Compound & Space group & System & Functional & Remark & Result & observed \\
\hline
O₇SrV₃ & Pmmn & (001) facet & r2SCAN+U & - & adsorption energy of H2O on a metal or metalloid ion -0.86 eV; adsorption energy of CO on a metal or metalloid ion -0.30 eV; adsorption energy of CO on a metal or metalloid ion less that of H2O 0.56 eV & - \\
CuPt₇Rh₁₆ & Cm & (201) facet & r2SCAN meta-GGA & - & surface energy 2.47 J/m2 & - \\
Bi₂CaTe₄ & R3̄m & - & r2SCAN meta-GGA & - & density 6.44 g/cm³; energy above competing phases 23 meV/atom; cohesive energy 2.97 eV/atom & - \\
AlN₄Zr₆ & Cmcm & - & r2SCAN meta-GGA & - & bulk modulus 189 GPa & - \\
CaZn2Ga & Pnma & (001) surface & r2SCAN meta-GGA & - & surface energy 0.84 J/m2 & - \\
Hf₂MgNi₉ & R3̄m & - & r2SCAN meta-GGA & - & bulk modulus 178 GPa & - \\
Cs₈F₄₈H₈Hg₇Ru & P1 & (111̄) facet & r2SCAN meta-GGA & perhaps lowered by a distortion & surface energy 0.17 J/m2 & - \\
Al2Hf5N3 & R-3m & (01-15) surface & r2SCAN+rVV10 & - & work function 3.75 eV & - \\
Sr2PdSn6 & P-3m1 & neutral Sr vacancy & r2SCAN meta-GGA & - & change of the net moment by a vacancy 0.00 μB & - \\
Pt₃Si₂Tm & Imma & - & r2SCAN meta-GGA & - & volume 16.6 Å³/atom & - \\
cubic perovskite KO₃U & - & - & r2SCAN meta-GGA & the magnetic order is undecided & net magnetic moment 0.00 μB/atom & - \\
Ni₂Sn₂Th & P4/nmm & (112) facet, without spin polarization & r2SCAN meta-GGA & - & work function 4.04 eV & - \\
CdGeTe₄Tl₂ & I4̄2m & neutral Te monovacancy (V_Te), Te-rich conditions & r2SCAN+rVV10 & - & formation energy 1.38 eV & - \\
Ga₂Mn₃O₈ & C2/m & - & r2SCAN+U & the magnetic order is undecided & largest atomic moment 3.35 μB; magnetisation 0.93 T; lead of parallel spins over the best other order 1 meV per magnetic atom & - \\
La2MgNiO6 & R-3 & - & r2SCAN meta-GGA & - & volume 11.4 Å³/atom & - \\
InS₆Sc₃ & C2/c & - & r2SCAN meta-GGA & - & formation energy -1.80 eV/atom & - \\
Cu₂MgS₄Si & Pmn2₁ & - & r2SCAN meta-GGA & - & electronic permittivity by r2SCAN 6.02 & - \\
Ag₂VO₂(PO₄) (SVPO) & C2/m & (201) facet & r2SCAN meta-GGA & - & ionization energy 6.68 eV & - \\
PSe₂Ti₂ & R3̄m & - & r2SCAN+rVV10 & - & formation energy -1.30 eV/atom & - \\
P₂SrZn₂ & P3̄m1 & (101̄1) facet & r2SCAN+D3 & - & semilocal ionisation energy 3.68 eV; semilocal electron affinity 2.61 eV & P2SrZn2 (P-3m1): ionisation energy = 5 eV (powder, photoelectron yield spectroscopy) \\
Ir₃Pt₃Zr₁₀ & P6̄2m & - & r2SCAN meta-GGA & - & formation energy -0.86 eV/atom & - \\
Bi₅S₂Se₅ & C2/m & - & r2SCAN+rVV10 & - & bulk modulus 40 GPa & - \\
V₄W₃ & I4/mmm & (001) facet & r2SCAN meta-GGA & - & surface energy 3.12 J/m2 & - \\
Cd5Se4S & Cmc21 & neutral Cd vacancy & r2SCAN+rVV10 & - & change of the net moment by a vacancy 0.00 μB & - \\